## rhombohedral Al3 Hf2 Ni1 (space group R-3m)
LAK results
volume: 16.4 Å³ per atom

## monoclinic C4 Ge1 Si4 Ta1 (space group Cm)
r2SCAN meta-GGA results
volume: 12.6 Å³ per atom

## montroydite (HgO) (space group Pnma)
BEEF-vdW results
volume: 18.3 Å³ per atom
experimental value: volume 16.07 Å³/atom (diffraction)

## orthorhombic B2 Hf1 Ta1 (space group Amm2)
MS-B86bl results
volume: 12.0 Å³ per atom

## triclinic Ir1 Sn1 Te4 (space group P-1)
HSE06 hybrid DFT results
volume: 28.0 Å³ per atom

## cubic Ba1 O1 (space group F-43m)
DFT-LDA results
volume: 24.7 Å³ per atom

## orthorhombic Au3 La2 Sb1 (space group Pmm2)
DFT (PBEsol) results
volume: 24.3 Å³ per atom

## YCo4Ga (space group F-43m)
DFT-LDA results
remark: doubtful
volume: 12.6 Å³ per atom